Calculated properties

Crystal; Symmetry; System; Method; Remark; Result; experiment
AgPt12Mg3; P4/mmm; neutral vacant Pt site (VPt) (site 3 of 5), 32 atoms per supercell; r2SCAN; -; density of states within about 0.4 eV of the Fermi energy 0.729 states/eV per atom; -
ZnPdRhY; F-43m; (110) surface, t_film = 9.1 Å; r²SCAN+D3(BJ)-ATM; -; surface energy σ 1.3 J/m^2; -
Al3PAs2; Cmc21; (010) surface, t_film = 10.3 Å; HSE12; -; ionization potential 6.1 eV; -
B3N2P; I-4m2; -; PET-OMAD-S (machine-learned potential); -; volume per atom 8 Å^3/atom; -
AlCsTe2; C2/c; -; PBEsol; -; ΔH_f -0.8 eV per atom; -
BiMnO4; I41/amd; (110) surface, t_film = 5.1 Å; LDA; -; largest local magnetic moment (spin contribution) 1.760 μ_B; -
FeLa2LiO6; R-3; Ta incorporated on the La sublattice (TaLa), sublattice concentration 1/8; PBEsol; not the ground state; "calculated largest energy gap near the Fermi level 0.807 eV; calculated HOMO-LUMO gap 0.000 eV"; -
GaPtSr; P-6m2; Si incorporated on the Ga sublattice (SiGa), sublattice concentration 1/8; MACE-MPA-0 (machine-learned potential); -; energy of substitution -0.2 eV; -
LuB2C2; P4/mbm; -; r2SCAN; -; volume per atom 10 Å^3/atom; volume 9.76 Å³/atom (diffraction)
In2CuAu9; P4/mmm; Ag incorporated on the Au sublattice (AgAu) (site 4 of 4), sublattice concentration 1/18; r2SCAN; -; energy of substitution 0.0 eV; -
ordered MgSe0.25Te0.75; R3m; (11-20) surface, t_film = 4.5 Å; HSE06; -; "average nearest-neighbor distance ⟨d_NN⟩ 2.631 angstrom; film thickness t from the outermost nuclear positions 2.828 angstrom; minimum interatomic distance 2.491 angstrom"; -
2H-WS2; P63/mmc; sheet, 3 layers; r²SCAN+D3(BJ); -; cleavage energy 0.5 J/m^2; -
Ni4Cr; I4/m; (001) surface, t_film = 3.4 Å; PBEsol+DMFT; -; "largest lasting magnetic moment of any d shell in the paramagnetic regime 4.602 μ_B; maximum instantaneous local moment of a d shell 4.650 μ_B"; -
ZrYN2; P4/mmm; neutral Zr on the Y site (ZrY), 32 atoms per supercell; TPSS; -; density of states within about 0.4 eV of the Fermi energy 0.253 states/eV per atom; -
AgCsBr2Cl; I4/mmm; -; TPSS; -; "calculated largest energy gap near the Fermi level 2.088 eV; calculated HOMO-LUMO gap 0.000 eV"; -
Co7Rh3; Amm2; (110) surface, t_film = 7.8 Å; LDA; -; vacuum work function 4.6 eV; -
RuCr3; P4/mmm; (110) surface, t_film = 8.0 Å; TM; doubtful: it includes the strain energy of another functional's geometry; surface energy σ 3.3 J/m^2; -
AuBi; -; (10-10) film, about 12 Å thick, with Pb for the outermost Bi; PBEsol; -; "average nearest-neighbor distance ⟨d_NN⟩ 2.835 angstrom; out-of-plane distance between the outermost atoms 10.29 angstrom; substituent–host nearest-neighbor distance in the film 2.921 angstrom"; -
Al5Ta4; I4/mmm; Pb incorporated on the Al sublattice (PbAl) (next to 8 Al and 4 Ta), sublattice concentration 1/15; r2SCAN; -; energy of substitution 2.4 eV; -
AlMo3W2N6; P3m1; neutral vacant W site (VW) (site 1 of 2), 48 atoms per supercell; PBEsol; -; density of states within about 0.4 eV of the Fermi energy 0.480 states/eV per atom; -
Ga5MnSc6; Immm; (001) surface, t_film = 20.8 Å; HSE06; -; vacuum work function 4.0 eV; -
SnCaO3; Cmcm; (110) surface, t_film = 9.0 Å; PBEsol; -; ionization potential 5.7 eV; SnCaO3 (Pnma): ionisation energy 8.207 eV (film, 17 nm, in situ UPS)
NaSbSeS; P2/m; -; CAM-B3LYP; doubtful: it includes the strain energy of another functional's geometry; excess enthalpy over a mechanical mixture of R-3m NaSbSe2 and R-3m NaSbS2 10.83 meV per atom; -
Y2SiSe; I41/amd; (101) surface, t_film = 10.3 Å; MS0; -; vacuum work function 3.2 eV; -
NbIr3; P63/mmc; (10-10) surface, 9.6 Å film; r²SCAN+SOC; -; density of states within about 0.2 eV of the Fermi energy 0.812 states/eV per atom; -
Ba2HgO2Br2; C2/m; Te substituting for Br, 1 in 8; optPBE-vdW; doubtful: it includes the strain energy of another functional's geometry; energy of substitution 3.1 eV; -
Zr4C3P; R-3m; (11-20) surface, 6.7 Å film; HSE06; -; density of states within about 0.2 eV of the Fermi energy 0.334 states/eV per atom; -
GeSb2Se4; R3m; neutral vacant Sb site (VSb) (site 2 of 2), vs. pure elements, 28 atoms/cell; PET-OMAD-S (machine-learned potential); doubtful: it includes the strain energy of another functional's geometry; defect formation enthalpy ΔH_f 1.0 eV; -
Au3GeSb; P-1; (010) surface, t_film = 6.2 Å; HSE06; -; density of states within about 0.2 eV of the Fermi energy 0.319 states/eV per atom; -
MnTe2; P-3m1; 2D sheet, 2 ML; LDA (VWN); -; "density of states within about 0.2 eV of the Fermi energy 0.684 states/eV per atom; spin polarization around the Fermi energy -8.95 %; largest local magnetic moment (spin contribution) 3.068 μ_B"; -
CdBeSe2; Pmn21; (100) surface, t_film = 9.7 Å; HSE06; -; surface energy σ 0.3 J/m^2; -
Bi3Sr5; P63/mcm; Ca incorporated on the Sr sublattice (CaSr) (3-fold site), sublattice concentration 1/20; PBEsol; -; density of states within about 0.4 eV of the Fermi energy 0.323 states/eV per atom; -